First-principles data

At the r2SCAN level, otavite (CdCO3) (R-3c) shows a volume of 11.5 Å³/atom. In experiments on it, the volume is 11.39 Å³/atom (diffraction). At the r2SCAN+rVV10 level, VCsS2 (C2/c) shows a volume of 29.2 Å³/atom. According to r2SCAN, TeSe2O6 (P21/c) has a volume of 16.5 Å³/atom. According to r2SCAN+rVV10, MnK2S2 (Ibam) has a volume of 26.1 Å³/atom. As measured, MnK2S2 (Ibam) has a volume of 27.06 Å³/atom (diffraction).